DFT results

## Na2Li2Ca4SbAsP2 [Pm]
r²SCAN results
cell volume per atom: 26.4 Å³ per atom

## rubidium zinc arsenide RbZnAs [P-6m2]
vdW-DF3-opt2 results
cell volume per atom: 27.9 Å³ per atom

## BaSnSSe [Pmm2]
HSE06 results
cell volume per atom: 31.9 Å³ per atom

## Ta₂Pb intermetallic [I4/mmm]
PBEsol results
cell volume per atom: 19.4 Å³ per atom

## In2SeS [P2/m]
SevenNet-0+D3(BJ) (machine-learned potential) results
cell volume per atom: 28.1 Å³ per atom

## Na₃TeF [Pm-3m]
PBEsol results
cell volume per atom: 20.3 Å³ per atom

## AgAlSiSe₄ [I-4]
MACE-MPA-0 (machine-learned potential) results
cell volume per atom: 26.3 Å³ per atom

## TiPd intermetallic [P4/mmm]
MACE-MPA-0 (machine-learned potential) results
cell volume per atom: 15.8 Å³ per atom
experiment: TiPd (Pm-3m): volume = 16.08 Å³/atom (diffraction)

## Ba2STe [P4/mmm]
PBEsol+D3(BJ) results
cell volume per atom: 36.0 Å³ per atom

## Al₂PSb [R3m], 2 GPa
SevenNet-l3i5 (machine-learned potential) results
cell volume per atom: 24.4 Å³ per atom

## magnesium nickel oxide Mg₂NiO₃ [Immm], -1% uniaxial deformation along [100]
PBEsol+U results
cell volume per atom: 9.0 Å³ per atom

## Mo₄InGeC₂ [P-6m2]
r²SCAN results
cell volume per atom: 14.0 Å³ per atom

## Mg₂Rh₃In intermetallic [Cmmm]
r²SCAN results
cell volume per atom: 15.3 Å³ per atom

## Sr2Ca2Bi2S [I4/mmm], -3% uniaxial strain along [001]
r²SCAN results
cell volume per atom: 33.3 Å³ per atom

## rhombohedral perovskite lanthanum aluminate, +1.6% uniaxial deformation along [0001]
r²SCAN results
cell volume per atom: 11.0 Å³ per atom
experiment: unstrained LaAlO3 (R-3c): volume = 10.85 Å³/atom (diffraction)

## Ti₂CuAl₃ intermetallic [R-3m], +1.5% equibiaxial strain in (11-20)
MACE-MPA-0 (machine-learned potential) results
cell volume per atom: 15.6 Å³ per atom

## cubic antiperovskite Sr₃SnO, +1.2% equibiaxial strain in (001)
HSE06 results
remark: doubtful: the result may have an error that comes from the set-up or the analysis
cell volume per atom: 27.8 Å³ per atom

## GaAlAsSb [Pmm2]
GAM results
cell volume per atom: 27.7 Å³ per atom

## GaAl₄P₄Sb [R3m]
r²SCAN results
cell volume per atom: 22.1 Å³ per atom

## calcium manganese oxide Ca₂MnO₃ [Immm]
HSEsol results
cell volume per atom: 12.2 Å³ per atom

## hafnium nickel silicide HfNi₂Si₂ [I4/mmm], +2% uniaxial deformation along [001]
HSE06 results
cell volume per atom: 13.4 Å³ per atom

## zinc iron antimonide ZnFeSb [P4/nmm]
r²SCAN results
remark: doubtful: a missing or small moment may come from starting with too little spin, or none
cell volume per atom: 16.3 Å³ per atom

## Ag₂PtCuAl₂ intermetallic [C2]
r²SCAN results
remark: doubtful: the cells may differ in a second way, such as a distortion that only some of them made, so their differences needn't come from the stated change
cell volume per atom: 15.4 Å³ per atom

## Ta₃VC₂Si₂ [Pm]
HSE06 results
cell volume per atom: 13.1 Å³ per atom